Calculated properties

Sn (space group Ia-3) by LAK → V/N 35.2 A^3/atom [lab value: Sn (I41/amd): volume 27.05 Å³/atom (diffraction)]
antiperovskite Ti3TlN by r2SCAN → V/N 14.8 A^3/atom
CoPt2Ni (space group Pmmm, #47) by SevenNet-l3i5 (machine-learned potential) → V/N 13.4 A^3/atom
ScIn3O6 (space group R3) by MACE-MPA-0+D3(BJ) (machine-learned potential) → V/N 12.7 A^3/atom
BaSeO4 (space group F-43m) by PBEsol → V/N 17.9 A^3/atom [lab value: BaSeO4 (Pnma): volume 15.65 Å³/atom (diffraction)]
Mg3Zn2S5 (space group I4/mmm, #139) by PBE+D3(BJ) → V/N 16.6 A^3/atom
MnP-type NiSi, (001)-plane biaxial strain: +1.6% by PBEsol → V/N 12.0 A^3/atom [lab value: unstrained NiSi (Pnma): volume 12.15 Å³/atom (diffraction)]
PbGe7 (space group P3m1, #156) by PET-OMAD-S (machine-learned potential) → V/N 24.9 A^3/atom